Calculated properties

According to DFT-PBEsol, SnSrHf<sub>2</sub>O<sub>6</sub> (P4/mmm) has a volume of 13.9 Å³/atom.

At the PET-OMat-S (machine-learned potential) level, V<sub>2</sub>Se<sub>5</sub> (I4/mmm) (at p = 4 GPa) shows a volume of 31.7 Å³/atom.

According to DFT-PBE, Ti<sub>2</sub>Co<sub>3</sub>Al<sub>3</sub> (P-4m2) (+0.75% equibiaxial strain in (001)) has a volume of 13.4 Å³/atom.

According to DFT-r2SCAN, CdZn<sub>3</sub>S<sub>4</sub> (P3m1) (uniaxial strain ε = +1.2% along [1-100]) has a volume of 21.0 Å³/atom.

At the MACE-MPA-0 (machine-learned potential) level, PtCu<sub>2</sub> (Fm-3m) shows a volume of 16.6 Å³/atom.

When CdAg (Pm-3m) is measured, the volume is 18.46 Å³/atom (diffraction). At the DFT-PBE level, CdAg (Pm-3m) shows a volume of 19.4 Å³/atom.

According to GFN1-xTB (tight binding), TiMoSe<sub>4</sub> (P-6m2) (remark: doubtful: it relaxed to a cell whose proportions differ from the given one's by over 8%) has a volume of 19.9 Å³/atom.

According to SevenNet-l3i5 (machine-learned potential), Pt<sub>2</sub>Cu<sub>3</sub>Al<sub>3</sub> (P-6m2) has a volume of 15.1 Å³/atom.

According to PET-OMat-S (machine-learned potential), CdCo3O4 (Pm) (remark: not the ground state) has a volume of 13.4 Å³/atom.

At the RPBE level, B2 CoTi (Pm-3m) shows a volume of 13.7 Å³/atom.

According to DFT-PBEsol, Sr2AlBiO6 (Fm-3m) has a volume of 12.5 Å³/atom.

At the MACE-MPA-0 (machine-learned potential) level, Sn<sub>2</sub>PbSi (R3m) shows a volume of 32.8 Å³/atom.

According to DFT-PBE, WSO<sub>6</sub> (P4/mmm) has a volume of 12.4 Å³/atom.

Measurements on LaTe (Fm-3m) find a volume of 33.11 Å³/atom (diffraction). At the WC level, B1 LaTe shows a volume of 32.7 Å³/atom.

According to DFT-PBEsol, Mo<sub>3</sub>Sb<sub>7</sub> (Im-3m) (uniaxial strain ε = +1.5% along [111]) has a volume of 21.9 Å³/atom.

According to DFT-PBEsol, Pt<sub>3</sub>NiAl<sub>4</sub> (R3) (uniaxial strain ε = -1% along [1-100]) has a volume of 13.8 Å³/atom.

According to PET-MAD-S 1.6 (machine-learned potential), BaIn<sub>4</sub>Si<sub>3</sub> (P4/mmm) (uniaxial strain ε = +1.6% along [100]) has a volume of 25.7 Å³/atom.

According to rigid-ion Morse (force field), GeSiO<sub>4</sub> (P-3m1) (at p = 2 GPa) has a volume of 18.6 Å³/atom.

At the GFN1-xTB (tight binding) level, SbB<sub>3</sub>P<sub>4</sub> (R3m) (at p = 3 GPa) shows a volume of 13.6 Å³/atom.

According to DFT-PBEsol, InAlSe<sub>3</sub> (R-3) has a volume of 22.8 Å³/atom.

When SiO2 (P3121) at ambient pressure is measured, the volume is 12.62 Å³/atom (diffraction). At the PET-OMAD-S (machine-learned potential) level, SiO2 (Ima2) (at 4 GPa) shows a volume of 15.9 Å³/atom.

At the DFT-PBE level, RhCu<sub>2</sub>Al<sub>6</sub> (C2/m) (at p = 5 GPa) shows a volume of 15.9 Å³/atom.

Experiment gives Sc2Si2O7 (C2/m) a volume of 11.47 Å³/atom (diffraction). At the DFT-r2SCAN level, Sc<sub>2</sub>Si<sub>2</sub>O<sub>7</sub> (P2<sub>1</sub>/m) shows a volume of 11.2 Å³/atom.

Experiment gives unstrained Te (P3221) a volume of 33.77 Å³/atom (diffraction). At the DFT-PBE level, trigonal Te (P3<sub>1</sub>21) (uniaxial strain ε = -0.75% along [11-20]) shows a volume of 35.2 Å³/atom.

According to SevenNet-l3i5 (machine-learned potential), A15 V3As (Pm-3n) has a volume of 13.3 Å³/atom.

At the EAM (force field) level, Ni<sub>2</sub>CoPd (P4/mmm) shows a volume of 12.1 Å³/atom.

At the PET-MAD-S 1.6 (machine-learned potential) level, ScAlGa<sub>6</sub>O<sub>12</sub> (P1) (+0.75% equibiaxial strain in (001)) shows a volume of 10.8 Å³/atom.

According to DFT-PBEsol, Ba3ZrSn2O9 (P4/mmm) (at 4 GPa) has a volume of 14.0 Å³/atom.

At the DFT (LDA) level, BaAl2ZrO6 (P4/mmm) shows a volume of 10.2 Å³/atom.

According to DFT-PBE, HgZnSeTe (R3m) (+1.2% equibiaxial strain in (0001)) has a volume of 30.4 Å³/atom.

At the DFT-PBEsol level, Ag<sub>2</sub>NiSn (F-43m) (uniaxial strain ε = -0.5% along [001]) shows a volume of 16.0 Å³/atom.

Experimentally, ScMn6Ge6 (P6/mmm) has a volume of 14.33 Å³/atom (diffraction). At the DFT-PBE level, ScMn6Ge6 (P6/mmm) shows a volume of 14.2 Å³/atom.